Calculated properties

Calculations on KS (space group Fm-3m) with PET-OMAD-S (machine-learned potential) yield an average volume per atom of 31.4 Å³/atom.

Calculations on Ag2GeSiTe4 (space group Ama2) with MACE-MPA-0 (machine-learned potential) yield an average volume per atom of 33.2 Å³/atom.

Calculations on VIrCoGe (space group P4mm) with LDA yield an average volume per atom of 12.6 Å³/atom.

Calculations on titanium(IV) sulfide (space group P4_2/mnm) with LDA yield an average volume per atom of 18.4 Å³/atom. In experiments on TiS2 (C2/m), the volume is 39.12 Å³/atom (diffraction).

With PBEsol, we obtain for UCo2Ni2In (space group P-4m2) an average volume per atom of 13.6 Å³/atom.

With HSE06, we obtain for Rb2Sn3Te5 (rubidium tin telluride) (space group C2/m) an average volume per atom of 40.2 Å³/atom.

With PBEsol, we obtain for V2TaNbO8 (space group Pnc2) (at 12 GPa) an average volume per atom of 10.1 Å³/atom.

With PBEsol, we obtain for ordered Si0.5Sn0.5 (space group Cm) an average volume per atom of 29.0 Å³/atom.

With r2SCAN, we obtain for the Co-Ag compound CoAg7 (space group I4/mmm) an average volume per atom of 16.7 Å³/atom.

Calculations on the Fe-Ni compound Fe7Ni (space group Cmmm) with EAM (force field) yield an average volume per atom of 11.6 Å³/atom.

Calculations on Pd5NiGe4 (palladium nickel germanide) (space group Pm) with MACE-MPA-0 (machine-learned potential) yield an average volume per atom of 15.9 Å³/atom.

Calculations on the Hf-Pt-Co compound Hf4Pt3Co (space group Pm) with r2SCAN+rVV10 yield an average volume per atom of 17.8 Å³/atom.

With PBEsol, we obtain for the Sr-Zn compound Sr3Zn (space group P4/mmm) ((001) biaxial strain, ε = +1%) an average volume per atom of 39.7 Å³/atom.

Calculations on AuSnBi (space group R-3m) with rev-vdW-DF2 yield an average volume per atom of 28.4 Å³/atom.

With PET-OMAD-S (machine-learned potential), we obtain for AgHg2ScSe2S2 (space group P1) an average volume per atom of 25.7 Å³/atom.

With PET-OMat-S (machine-learned potential), we obtain for Ru3CoNiAl5 (space group P4mm) (at 4 GPa) an average volume per atom of 12.7 Å³/atom.

With r2SCAN, we obtain for CsLiZrF6 (space group P312) an average volume per atom of 18.5 Å³/atom.

Calculations on Hf2FeCu (space group P4/mmm) with PBEsol yield an average volume per atom of 15.6 Å³/atom.

Calculations on USb2 (space group P4/nmm) with r2SCAN yield an average volume per atom of 27.5 Å³/atom. Experiment gives it a volume of 26.59 Å³/atom (diffraction).

With BEEF-vdW, we obtain for Sr3Zn3SeTeS4 (space group C2) an average volume per atom of 25.5 Å³/atom.

With PET-OMat-S (machine-learned potential), we obtain for Ti5Te4 (titanium telluride) (space group I4/m) ((100) biaxial strain, ε = +1.6%) an average volume per atom of 22.2 Å³/atom. In experiments on unstrained Ti5Te4 (I4/m), the volume is 21.65 Å³/atom (diffraction).

With r2SCAN+rVV10, we obtain for nickel diselenide (space group Pa-3) an average volume per atom of 17.0 Å³/atom. When NiSe2 (Pa-3) is measured, the volume is 17.67 Å³/atom (diffraction).

Calculations on CaAgBi (space group P63mc) (at 6 GPa) with r2SCAN+SOC yield an average volume per atom of 24.1 Å³/atom.

Calculations on Sc6SnGeN (space group F-43m) with PET-OMat-S (machine-learned potential) yield an average volume per atom of 19.5 Å³/atom.